First-principles data

Bi1 Sb1 Se1 Te2 (P2/m, No. 10), nanosheet, layer count 2 | PBE+D3 | electron affinity χ: 4.4 eV
(010) Ge2 S1 Te1 surface (Cm, No. 8), d_slab = 8.1 Å | GGA-PBE | electron affinity χ: 4.0 eV
(11-20) wurtzite GaSb surface (P63mc, No. 186), d_slab = 8.5 Å | r²SCAN | electron affinity χ: 3.8 eV; vs measured: GaSb (zincblende, F-43m): electron affinity = 4.03 eV (300 K)
Ga1 In1 S2, nanosheet | GGA-PBEsol (remark: doubtful) | electron affinity χ: 4.6 eV
Pt1 S2 Se2 Sn1 (Pm, No. 6), nanosheet, layer count 3 | PBE+D3(BJ) (remark: doubtful) | electron affinity χ: 5.4 eV
(11-20) N-phase NaNbO3 surface, d_slab = 5.5 Å | PBE0@PBE | electron affinity χ: 1.5 eV
F4 Sn1 (I4/mmm, No. 139), nanosheet, layer count 3 | HSE06@PBE | electron affinity χ: 6.7 eV
(10-11) ilmenite-type LiNbO3 surface (R-3, No. 148), d_slab = 13.0 Å | HSE06@PBE | electron affinity χ: 3.0 eV; vs measured: LiNbO3 (R3c): electron affinity = 1.5 eV
(100) Ga2 Te5 surface (I4/m, No. 87), d_slab = 7.9 Å | r2SCAN+D3(BJ) | electron affinity χ: 4.1 eV
(11-20) Pb3 S4 Se1 Sn2 surface (R3m, No. 160), d_slab = 8.5 Å | GGA-PBE | electron affinity χ: 3.3 eV
PtPdSe4 (P21/c), (001) surface, 5.9 Å film | GGA-PBE | electron affinity χ: 4.2 eV
HfSSe (P3m1), sheet, 1 layer | HSE06@PBE | electron affinity χ: 4.6 eV
(110) Ga1 In1 Se4 Tl2 surface (P2/m, No. 10), d_slab = 17.0 Å | GGA-PBEsol | electron affinity χ: 4.5 eV
Br6 Mg2 Sn1 (C2/m, No. 12), nanosheet, number of layers: 1 | revPBE+D3(BJ) | electron affinity χ: 3.3 eV
(110) Si surface, H-terminated 9.6 Å slab | revTPSS | electron affinity χ: 3.8 eV
(0001) beta-Sn3N4 surface, d_slab = 8.6 Å | r2SCAN+rVV10 | electron affinity χ: 5.6 eV
(100) orthorhombic ZnGeN2 surface, d_slab = 10.9 Å | revPBE+D3(BJ) | electron affinity χ: 4.3 eV
(11-20) Al2 As1 Bi1 surface (P3m1, No. 156), d_slab = 10.7 Å | LAK | electron affinity χ: 3.6 eV
(100) C1 Ge1 Si2 surface (Pmn21, No. 31), d_slab = 10.1 Å | GGA-PBEsol | electron affinity χ: 4.6 eV
Te8Se (C2), (100) surface, 14.8 Å film | HSE06@PBE | electron affinity χ: 4.0 eV
SrCl2 (Pnnm), (100) surface, 9.9 Å film | HSE06@PBE | electron affinity χ: 2.1 eV
(101) Hf2 N2 O1 surface (I4/mmm, No. 139), d_slab = 7.4 Å | HSE06@PBE | electron affinity χ: 1.9 eV
Ga1 In1 Se1 Te1 (R3m, No. 160), nanosheet, layer count 2 | HSE06@PBE (remark: doubtful) | electron affinity χ: 4.3 eV
(11-20) Al3 N4 Sc1 surface (P3m1, No. 156), d_slab = 6.4 Å | GGA-PBEsol | electron affinity χ: 2.5 eV
Al2 S1 Se1, nanosheet | PBEsol+D3(BJ) (remark: doubtful) | electron affinity χ: 4.3 eV
Hf2ZrS2Se4 (Cm), sheet, 1 layer | PBE+D3(BJ) | electron affinity χ: 5.0 eV
Sb2 Se3 (Pnma, No. 62), nanosheet, layer count 2 | LDA | electron affinity χ: 4.5 eV; vs measured: Sb2 Se3 (Pnma): electron affinity = 4.15 eV
zinc-blende CdTe (F-43m), (110) surface, 9.3 Å film | LAK | electron affinity χ: 3.7 eV; vs measured: CdTe (F-43m): electron affinity = 4.28 eV
(11-20) Hg1 Se1 Te1 Zn1 surface (P3m1, No. 156), d_slab = 8.6 Å | GGA-PBE | electron affinity χ: 4.3 eV
(11-20) Ga1 In2 Sb3 surface (P3m1, No. 156), d_slab = 4.5 Å | GGA-PBEsol | electron affinity χ: 3.8 eV
CuPt-ordered In2PAs (R3m), (11-20) surface, 6.3 Å film | GGA-PBEsol | electron affinity χ: 4.6 eV
(100) O5 Ta1 V1 surface (Pmn21, No. 31), d_slab = 5.6 Å | GGA-PBEsol | electron affinity χ: 5.0 eV